Calculated properties

## LaYScAlO6 [R3], +1.6% biaxial strain in the (10-10) plane
PET-MAD-S 1.6 (machine-learned potential) results
average volume per atom: 12.0 Å³ per atom

## TaNbN<sub>2</sub> [Pmmn], at 10 GPa
PET-MAD-S 1.6 (machine-learned potential) results
average volume per atom: 10.3 Å³ per atom

## GaBCO [P3m1], at 10 GPa
MACE-MPA-0 (machine-learned potential) results
average volume per atom: 8.9 Å³ per atom

## W3MoS8 [Imm2]
GFN1-xTB (tight binding) results
average volume per atom: 17.2 Å³ per atom

## Hg<sub>2</sub>AsI [R3m]
DFT (PBEsol) results
average volume per atom: 33.4 Å³ per atom

## NiCu<sub>4</sub>Al<sub>2</sub> [R3m], +2.25% biaxial strain in the (0001) plane
DFT (PBE) results
average volume per atom: 13.1 Å³ per atom

## baddeleyite-type TiO<sub>2</sub>
PET-OMat-S (machine-learned potential) results
average volume per atom: 10.0 Å³ per atom
expt.: volume = 8.68 Å³/atom (diffraction)

## Ba<sub>3</sub>ZrTi<sub>2</sub>O<sub>9</sub> [P4mm], +2.25% biaxial strain in the (001) plane
rigid-ion Morse (force field) results
average volume per atom: 13.9 Å³ per atom

## Y2CrN2O2 [P-6m2], at 3 GPa
MACE-MPA-0 (machine-learned potential) results
average volume per atom: 13.3 Å³ per atom

## BaNa<sub>2</sub>S<sub>2</sub> [P-3m1]
MACE-MPA-0 (machine-learned potential) results
average volume per atom: 27.7 Å³ per atom

## rhombohedral BaTiO<sub>3</sub>, +1.6% biaxial strain in the (10-10) plane
WC results
average volume per atom: 13.1 Å³ per atom
expt.: unstrained BaTiO3 (R3m): volume = 12.85 Å³/atom (diffraction)

## phenacite-type Ge<sub>3</sub>N<sub>4</sub>
PET-OMAD-S (machine-learned potential) results
average volume per atom: 12.4 Å³ per atom

## Al<sub>3</sub>NP<sub>2</sub> [P3m1]
r2SCAN meta-GGA results
average volume per atom: 16.8 Å³ per atom

## Co<sub>6</sub>PtNi [P-6m2]
EAM (force field) results
average volume per atom: 11.4 Å³ per atom

## Fe<sub>3</sub>Sn [P6<sub>3</sub>/mmc]
DFT (PBEsol) results
average volume per atom: 13.2 Å³ per atom
expt.: volume = 13.98 Å³/atom (diffraction)

## L12 VPd<sub>3</sub>
DFT (PBE) results
remark: not the ground state
average volume per atom: 14.8 Å³ per atom
expt.: VPd3 (I4/mmm): volume = 14.34 Å³/atom (diffraction)